DFT results

BiThY (P4/nmm) by r²SCAN+rVV10 => calculated band gap Eg 0.00 eV
FeCo3Se4S4 (R3) by r2SCAN meta-GGA => V/N 15.3 Å3/atom
K2SrMgBi2 (Pmc21) by r²SCAN+rVV10 => calculated density 4.80 g cm⁻³, signed distance to the hull of all other phases (positive above) -2 meV per atom, cohesive energy Ec 2.54 eV per atom
Be3Co7B8 (P6/mmm) by the learned potential PET-OMATPES, at its own relaxed structure and not DFT's => volume V after geometry optimisation with a machine-learned force field 7.50 Å3/atom, formation energy from a machine learning potential at its own optimized geometries -0.220 eV per atom, energy relative to competing phases from a machine-learning potential at its own optimized geometries 57 meV per atom
Ir2CaAs2 (I4/mmm) by r2SCAN meta-GGA => calculated band gap Eg 0.00 eV
GdCoN6H12 (R-3) by r²SCAN+rVV10 (remark: the magnetic order is undecided) => magnetic moment per atom 0.35 μB per atom
C15 Mn2Pu by DFT (PBE) => V/N 15.5 Å3/atom [experimental value: volume = 16.14 Å³/atom (diffraction)]
ZnRuP (P4/nmm) by r2SCAN meta-GGA => calculated density 7.49 g cm⁻³, cohesive energy Ec 4.12 eV per atom, electronic DOS g(EF) 0.425 per eV per atom
AlBaSi5O2N7 (P1) by r2SCAN meta-GGA => V/N 12.2 Å3/atom
In4Sr (C2/m) by r2SCAN meta-GGA => ΔHf -0.41 eV per atom
NiPr2BaO5 (Immm) by r²SCAN+U (remark: 4f moments left out) => magnetic moment per atom 0.00 μB per atom
CrMn2BrCl5 (Cm) by r²SCAN+U+rVV10 => V/N 23.6 Å3/atom
scheelite WSrO4 (I4_1/a) by HSE06 hybrid DFT => calculated min. direct gap 6.18 eV, calculated Eg^SOC 6.13 eV, calculated density 6.26 g cm⁻³, signed distance to the hull of all other phases (positive above) -134 meV per atom [experimental value: density = 6.372 g/cm³ (tetragonal, X-ray)]
ZnOs2La2 (C2/c) by r2SCAN meta-GGA => magnetic moment per atom 0.00 μB per atom
BiTaO4 (P2/c) by r2SCAN meta-GGA => calculated density 9.43 g cm⁻³, cohesive energy Ec 6.00 eV per atom [experimental value: BiTaO4 (phase not stated): density = 9.149 g/cm³ (from XRD lattice parameters)]
TiFeO3 (P-1) by r²SCAN+U+rVV10 => ΔHf -2.60 eV per atom [experimental value: TiFeO3 (R-3): formation enthalpy = -1207.1 kJ/mol (298 K)]
GeAs2Te4 (C2/m) by r²SCAN+rVV10 => ΔHf -0.01 eV per atom
Ga7Fe2N9 (P31m) by r²SCAN+rVV10 => ΔHf -0.56 eV per atom
Ir2PbS4 (Fd-3m) by r2SCAN meta-GGA => ΔHf -0.42 eV per atom
AlKICl3 (P2_1/c) by DD-r²SCANH with spin-orbit coupling => calculated band gap Eg 7.21 eV
Ni2NaSe2 (I4/mmm) by r2SCAN meta-GGA (remark: the magnetic order is undecided) => site magnetic moment (max.) 0.88 μB, μ_0M_s 0.27 T, absolute value of the spin polarization at EF 3 %, energy advantage of parallel spin alignment over the best alternative arrangement 0.0 meV per magnetic atom
ZnNaSb (P4/nmm) by r2SCAN meta-GGA => V/N 24.2 Å3/atom [experimental value: volume = 24.61 Å³/atom (diffraction)]
AlLi2NaF6 (I4_1/acd) by PBE0 => V/N 11.1 Å3/atom
TmHfPd4Sn2 (R-3m) by DFT (PBE) => ΔHf -0.80 eV per atom
spinel Sn3N4 (Fd-3m) by r2SCAN meta-GGA => ΔHf 0.08 eV per atom
NaPbSb (P63mc) by r2SCAN meta-GGA => calculated density 5.98 g cm⁻³, signed distance to the hull of all other phases (positive above) -20 meV per atom, cohesive energy Ec 2.47 eV per atom
Bi4Cd2Ba2Na (Cmce) by r2SCAN meta-GGA => calculated density 7.58 g cm⁻³, signed distance to the hull of all other phases (positive above) 39 meV per atom, cohesive energy Ec 2.45 eV per atom, electronic DOS g(EF) 0.64 per eV per atom
VCu2CsSe4 (Ama2) by DFT (PBEsol) => calculated min. direct gap 1.06 eV
AlLi6Sb3 (Imm2) by r²SCAN+rVV10 => ΔHf -0.64 eV per atom
KNaP3 (Fmmm) by r²SCAN+rVV10 => V/N 24.0 Å3/atom
UO2F2 (R-3m) by r2SCAN meta-GGA => magnetic moment per atom 0.00 μB per atom
CoMnB (P-62m) by DFT (PBE) => ΔHf -0.31 eV per atom